First-principles data

According to vdW-DF, C12H8AgN5Se3 (C2) has a hole mass (harmonic mean over directions) of 0.538 m_e. At the r2SCAN+D3(BJ) level, trigonal TiNb<sub>3</sub>S<sub>4</sub>Se<sub>4</sub> (P3m1) (pressure: 4.5 GPa) shows a lattice constant a of 3.354 Å, a lattice constant c of 23.75 Å, a density of 5.530 g/cm³, a mean distance to the nearest neighbour of 2.484 Å, a shortest distance from Ti to its first shell of neighbours of 2.395 Å and a longest distance from Ti to its first shell of neighbours of 2.549 Å. At the HSE level, coesite (SiO<sub>2</sub>) (-1.6% equibiaxial strain in (010)) shows a calculated smallest direct gap of 8.010 eV, an energy relative to the unstrained cell of 5.234 meV/atom and a mean in-plane stress, positive in tension of -4.172 GPa. Experimentally, unstrained SiO2 (P42/mnm) has an optical gap of 8.75 eV (single crystal, 290 K, optical absorption threshold). According to HSE, rhombohedral Ag<sub>2</sub>AuSn<sub>4</sub> (R-3m) (pressure: 2.5 GPa) has a calculated band gap of 0.0 eV.